EuRh2As2 (I4/mmm): calculated and measured properties

Néel temperature
- calculated, r2SCAN+U: 103 K
- lab: 47 K (for Eu, of the Eu moments, by magnetic susceptibility, on a single crystal)

Lattice constant c
- calculated, PBE: 11.6 Å
- calculated, PBEsol: 11.11 Å
- lab: 11.319 Å (single crystal, single-crystal X-ray diffraction)

Lattice constant a
- calculated, PBE: 4.063 Å
- calculated, PBEsol: 4.019 Å
- lab: 4.067 Å (single crystal, single-crystal X-ray diffraction)
- lab: 4.075 Å (tetragonal ThCr2Si2 type, single crystal, 298 K, X-ray diffraction)